According to DFT-PBE, Ga2BAl3N6 (P31m) has a calculated widest gap near the Fermi level of 3.441 eV and a calculated gap between filled and empty levels of 3.441 eV.
At the HSE06@PBE level, WMo3Se8 (P-6m2) shows a calculated widest gap near the Fermi level of 1.329 eV and a calculated gap between filled and empty levels of 1.329 eV.
According to DFT-PBEsol, La2O2Se (C2/m) (under +1% of biaxial strain in the (10-10) plane) has a calculated widest gap near the Fermi level of 2.250 eV and a calculated gap between filled and empty levels of 2.250 eV.
In the lab, InP (F-43m) shows a band gap of 1.35 eV (sphalerite, at Γ). At the HSE06@PBE level, zincblende InP shows a calculated widest gap near the Fermi level of 1.066 eV and a calculated gap between filled and empty levels of 1.066 eV.
Experiment gives SiO2 (amorphous, fused silica) a band gap of 8.9 eV. At the HSE06@PBE level, low cristobalite (SiO2) shows a calculated widest gap near the Fermi level of 7.403 eV and a calculated gap between filled and empty levels of 7.403 eV.
At the DFT-r2SCAN level, MgZnSe2 (P3m1) shows a calculated widest gap near the Fermi level of 2.125 eV and a calculated gap between filled and empty levels of 2.125 eV.
According to DFT (LDA), a carbon-for-nitrogen substitution (site 2 of 2) in beta-Ge3N4 (P63/m) (1 in 16) (remark: doubtful: the moment doesn't fit the electron count, so bands are partly filled on this k-mesh) has a calculated widest gap near the Fermi level of 1.106 eV and a calculated gap between filled and empty levels of 0.000 eV.
At the AM05 level, a neutral C-on-Si antisite (site 1 of 3) in SnSiC2 (P3m1) (36-atom cell) shows a calculated widest gap near the Fermi level of 0.939 eV and a calculated gap between filled and empty levels of 0.939 eV.
In experiments on undoped MgGeO3 (Pbca), the optical gap is 5.68 eV (polycrystal, 295 K, diffuse reflectance). At the PW91 level, a neutral O vacancy in ilmenite-type MgGeO3 (R-3) (40-atom cell) shows a calculated widest gap near the Fermi level of 2.684 eV and a calculated gap between filled and empty levels of 2.684 eV.
According to PBE0+D3(BJ), ScGaAlInO6 (R3) has a calculated widest gap near the Fermi level of 5.812 eV and a calculated gap between filled and empty levels of 5.812 eV.
In experiments on Si0.5Ge0.5 (alloy, amorphous), the optical gap is 1.43 eV (film, hydrogenated a-Si,Ge:H, about 50 at.% Ge, magnetron sputtered, Tauc plot). According to DFT-PBE, a neutral fluorine interstitial in zincblende SiGe (32-atom cell) has a calculated widest gap near the Fermi level of 0.333 eV and a calculated gap between filled and empty levels of 0.000 eV.
According to PBE+D3(BJ), a neutral silicon-on-germanium antisite defect in Ge3Si3N8 (P-6) (28-atom cell) has a calculated widest gap near the Fermi level of 3.605 eV and a calculated gap between filled and empty levels of 3.605 eV.
Experimentally, ZnS (phase not stated) has a band gap of 3.54 eV (298 K). At the HSE06@PBE level, ZnS (P42/mnm) shows a calculated widest gap near the Fermi level of 3.534 eV and a calculated gap between filled and empty levels of 3.534 eV.
According to DFT-PBE, LiBiTi2O6 (Pm) has a calculated widest gap near the Fermi level of 2.656 eV and a calculated gap between filled and empty levels of 2.656 eV.
Experimentally, undoped MgSiN2 (Pna21) has a band gap of 5.6 eV (X-ray emission and absorption). According to DFT-PBEsol, a neutral magnesium vacancy in MgSiN2 (P3m1) (36-atom cell) has a calculated widest gap near the Fermi level of 1.008 eV and a calculated gap between filled and empty levels of 0.171 eV.
According to DFT-r2SCAN, Al4P3As (Pm) has a calculated widest gap near the Fermi level of 2.096 eV and a calculated gap between filled and empty levels of 2.096 eV.